Computed values

r²SCAN predicts that Al₃Cu₂Hf₂IrZr in #38 (remark: metallic, and in good metals electrons carry most of the heat) has a K/G of 1.97, a speed of longitudinal sound waves of 5.16 km s⁻¹, a S-wave velocity VS of 2.84 km s⁻¹, a Debye-averaged speed of sound of 3.16 km s⁻¹, a θD of 369 K and a glass limit of κ_lat of 0.93 W m⁻¹ K⁻¹. HSE06 predicts that columbite magnesium niobate has a computed min. direct gap of 5.20 eV and a computed band gap with SOC of 5.20 eV. Measurements on MgNb2O6 (Pbcn) find an optical gap of 4.2 eV (single crystal, 15 K, optical absorption edge).